Simulation summary

Formula  Symmetry  System  Functional  Remark  Result  lab value
Au3 Ge4 Pd1 Sr2  Ibam  ordered, space group Ibam, 50% unlike pairs  optB88-vdW  doubtful: it includes the strain energy of another functional's geometry  formation energy per atom -0.54 eV per atom  -
ordered AlAs0.125P0.375Sb0.5  R3m  -  DFT-PBEsol  -  hole eff. mass (directional harmonic avg.) 0.219 m0  -
Al1 Ga2 Sb3  P3m1  -  HSE06@PBE  -  calculated VBM–CBM gap 0.89 eV  -
Ag2 Cu1 Sn1  Pmm2  +0.8% equibiaxial strain in (001)  PET-OMAD-S (machine-learned potential)  -  elastic strain energy 0.807 meV/atom; average in-plane normal stress (+ tensile, − compressive) 0.855 GPa  -
Pb2HfTiO6  Fm-3m  +1% biaxial strain in the (001) plane  DFT-r2SCAN  -  hole eff. mass (directional harmonic avg.) 0.464 m0; elastic strain energy 2.675 meV/atom; average in-plane normal stress (+ tensile, − compressive) 3.510 GPa  -
ordered Al0.25Ga0.75N  P3m1  under uniaxial strain of -1.5% in the [11-20] direction  HSE06@PBE  -  calculated VBM–CBM gap 3.62 eV  Al0.25Ga0.75N (alloy, P63mc): band gap 3.95 eV (film, 106 nm, 300 K, spectroscopic ellipsometry)
O4 Ti1 V1  Cmmm  under uniaxial strain of -3% in the [010] direction  r2SCAN+rVV10  -  magnetic moment per atom 0.17 Bohr magnetons per atom  -
C3 Si2  R3m  +1.5% equibiaxial strain in (0001)  HSEsol  -  calculated VBM–CBM gap 1.31 eV  -